formula & space group & case & method & remark & result & measured \\
\hline
ZnMgPI & No. 156 & at 2 GPa & DFT (PBEsol) & doubtful & mean clamped-ion dielectric constant 6.556; directionally averaged long-wavelength refractive index 2.560 & - \\
Zn2CdMgO4 & No. 38 & +1.5% uniaxial strain along [010] & DFT (PBE) & doubtful & mean clamped-ion dielectric constant 5.027; directionally averaged long-wavelength refractive index 2.242 & - \\
Ga2Al2P3As & Amm2 & +3.6% shear strain between [001] and [010] & DFT (PBEsol) & doubtful & mean clamped-ion dielectric constant 9.951; directionally averaged long-wavelength refractive index 3.155 & - \\
ZnCdS2 & No. 186 & +2% biaxial strain in the (10-10) plane, other dimensions held & DFT (PBEsol) & doubtful & mean clamped-ion dielectric constant 6.317; directionally averaged long-wavelength refractive index 2.513 & - \\
zinc-blende GaN & No. 216 & - & DFT (PBE) & - & mean clamped-ion dielectric constant 6.176 & electronic permittivity 5.35 (zinc blende, single crystal, 300 K) \\
Ca2AsCl & No. 156 & +3% biaxial strain in the (0001) plane & DFT-LDA & - & mean clamped-ion dielectric constant 5.181 & - \\
delafossite CuRhO2 & R-3m & +2.25% shear strain between [0001] and [1-100] & DFT (PBEsol) & doubtful & mean clamped-ion dielectric constant 12.02; directionally averaged long-wavelength refractive index 3.467 & - \\
Ge3Si3N8 & No. 44 & - & r2SCAN meta-GGA & - & mean clamped-ion dielectric constant 5.704; directionally averaged long-wavelength refractive index 2.388 & - \\
anatase-type ZrO2 & - & -2.25% uniaxial strain along [001], other dimensions held & DFT (PBE) & - & mean clamped-ion dielectric constant 4.423; directionally averaged long-wavelength refractive index 2.103; double refraction (ne − no) -0.052 & unstrained ZrO2 (phase not stated): electronic permittivity 4.8 (refractive index squared), refractive index 2.2 (at 633 nm), size of the birefringence 0.07 \\
Zn3CdSSe3 & No. 160 & - & DFT-LDA & doubtful & mean clamped-ion dielectric constant 7.357; directionally averaged long-wavelength refractive index 2.712 & - \\
zircon (ZrSiO4) & - & -4.5% uniaxial strain along [110] & DFT (PBEsol) & - & mean clamped-ion dielectric constant 4.238; directionally averaged long-wavelength refractive index 2.059 & unstrained ZrSiO4 (zircon, I41/amd): electronic permittivity 3.84 (at optical frequencies, approximate), refractive index 1.923 (white light) \\
rock-salt CsBr & - & - & DFT-LDA & - & mean clamped-ion dielectric constant 2.800; directionally averaged long-wavelength refractive index 1.673; double refraction (ne − no) 0.000 & CsBr (8-coordinated Cs): refractive index 1.698 (at 589 nm); CsBr (Pm-3m): electronic permittivity 2.83 \\